{"formula": "SnSTe", "sg": "P3m1", "case": "at 2 GPa", "xc": "vdW-DF-cx", "volume [Å³ per atom]": 25}
{"formula": "Al3PAsSb", "sg": "P3m1", "xc": "PBEsol", "formation energy [eV per atom]": -0.3}
{"formula": "Co2Fe15Gd2", "sg": "R-3m", "xc": "PBE+U", "largest spin moment on one atom [μB]": 7.080}
{"formula": "wurtzite CuH", "case": "(10-10) in-plane biaxial strain of +2%", "xc": "PBEsol", "calculated smallest direct gap [eV]": 1.406}
{"formula": "FeB2O4", "sg": "C2/c", "xc": "PBE+U", "net magnetic moment [μB per atom]": 0.0}
{"formula": "LaMoSb3", "sg": "Pbcm", "xc": "SevenNet-l3i5 (machine-learned potential)", "formation energy [eV per atom]": -0.5}
{"formula": "HfSi2GeO8", "sg": "Pm", "xc": "PBEsol", "hole mass (harmonic mean over directions) [m_e]": 5.695, "shear modulus (Hill average) [GPa]": 32.68, "Young's modulus (Hill average) [GPa]": 70.90, "Poisson's ratio (Hill average)": 0.085, "longitudinal speed of sound in a polycrystal [km/s]": 4.079}
{"formula": "TiO2", "sg": "P42/mnm", "case": "at the lattice parameters of SnO2", "xc": "HSE06", "calculated smallest direct gap [eV]": 2.849, "expt.": "unstrained TiO2 (anatase, I41/amd): smallest direct gap 3.98 eV (experiment quoted from earlier work)"}
{"formula": "ZnV2O6", "sg": "C2", "case": "+2.25% biaxial strain in the (001) plane, other dimensions held", "xc": "PBEsol", "remark": "doubtful", "longest distance from Zn to its first shell of neighbours [Å]": 1.959}
{"formula": "Na2AgN", "sg": "P4/mmm", "xc": "SevenNet-0 (machine-learned potential)", "volume [Å³ per atom]": 23}
{"formula": "MnPd", "sg": "R-3m", "xc": "PBE", "remark": "not the ground state", "density of states within about 0.2 eV of the Fermi level [states/eV per atom]": 0.716, "mean Fermi velocity [10⁵ m/s]": 4.902, "spin polarisation near the Fermi level [%]": -54.25, "largest spin moment on one atom [μB]": 3.779, "expt.": "MnPd (P4/mmm): ordered moment 4.4 μB (for Mn, neutron diffraction)"}
{"formula": "Ti2SnPbO6", "sg": "P4/mmm", "xc": "PBE", "calculated smallest direct gap [eV]": 1.128}
{"formula": "SnSi3C4", "sg": "P-43m", "xc": "r2SCAN", "mean electron effective mass [electron masses]": 0.50}
{"formula": "GaP", "sg": "R-3m", "case": "(11-20) in-plane biaxial strain of +1%", "xc": "r2SCAN+D4", "volume [Å³ per atom]": 20, "expt.": "unstrained GaP (F-43m): volume 20.24 Å³/atom (diffraction)"}
{"formula": "Na2H2OSe", "sg": "Pm", "xc": "LDA", "mean distance from the Se site to its first shell of neighbours [Å]": 1.498}
{"formula": "Al4In2N5P", "sg": "P3m1", "xc": "PET-MAD-S 1.6 (machine-learned potential)", "formation energy [eV per atom]": -0.8}
{"formula": "SnHfO4", "sg": "Cmmm", "xc": "WC", "calculated band gap [eV]": 2.1}
{"formula": "Sn3Si", "sg": "P-4m2", "xc": "r2SCAN", "shear modulus (Hill average) [GPa]": 31.51, "Young's modulus (Hill average) [GPa]": 78.54, "elastic constant C11 [GPa]": 97.72, "elastic constant C12 [GPa]": 20.78, "elastic constant C13 [GPa]": 35.96, "elastic constant C33 [GPa]": 83.23}
{"formula": "RhAl3N", "sg": "Pm-3m", "xc": "r2SCAN", "density of states within about 0.2 eV of the Fermi level [states/eV per atom]": 0.256}
{"formula": "HfGeO4", "sg": "Cmmm", "case": "(010) in-plane biaxial strain of -1.6%", "xc": "HSE06@PBE", "calculated band gap [eV]": 3.7}
{"formula": "SiGe5Sb8", "sg": "Pm", "xc": "MACE-MPA-0 (machine-learned potential)", "lowest optical phonon at the zone centre (negative if imaginary) [cm⁻¹]": 29.44}
{"formula": "Ba2ZrSnO6", "sg": "P4/mmm", "xc": "PBE", "mean electron effective mass [electron masses]": 0.39}
{"formula": "CuLi4AsF3", "sg": "P6/mmm", "case": "shear strain of +2.4% between the [0001] and [11-20] directions", "xc": "PBEsol", "mean distance to the nearest neighbour [Å]": 1.982, "shortest distance from Li to its first shell of neighbours [Å]": 1.844, "longest distance from Li to its first shell of neighbours [Å]": 1.860}
{"formula": "GaInAs2", "sg": "P3m1", "case": "biaxially strained by +1.6% in the (0001) plane, cell otherwise fixed", "xc": "PBEsol", "lowest optical phonon at the zone centre (negative if imaginary) [cm⁻¹]": 36.82}
{"formula": "GeO2", "sg": "I41/amd", "xc": "SevenNet-l3i5 (machine-learned potential)", "energy relative to the P41212 structure [meV/atom]": 70.97}
{"formula": "ZrHf2C3", "sg": "P2/m", "xc": "PBEsol", "density of states within about 0.4 eV of the Fermi level [states/eV per atom]": 0.146}
{"formula": "AgLiN2O4", "sg": "Cm", "xc": "PBE", "mean distance from the Li site to its 6 nearest neighbours [Å]": 2.236}
{"formula": "InY2N3", "sg": "P-3m1", "case": "uniaxial ε_[0001] = +2%, ε_⊥ = 0", "xc": "HSE06@PBE", "calculated smallest direct gap [eV]": 1.899}
{"formula": "In6Se5S", "case": "sheet", "xc": "PBE", "remark": "doubtful", "electron affinity [eV]": 4.4}
{"formula": "MoTaSe4", "sg": "P-3m1", "case": "(0001) in-plane biaxial strain of -1.5%", "xc": "PBE+D3(BJ)", "strain normal to the (0001) plane [%]": 0.486}
{"formula": "Si7C", "sg": "P3m1", "case": "+1.6% axial strain in the [11-20] direction", "xc": "rev-vdW-DF2", "remark": "doubtful: it includes the strain energy of another functional's geometry", "energy relative to the unstrained cell [meV/atom]": 2.161}
{"formula": "ReW3", "sg": "Pm-3n", "xc": "PBEsol", "volume [Å³ per atom]": 16}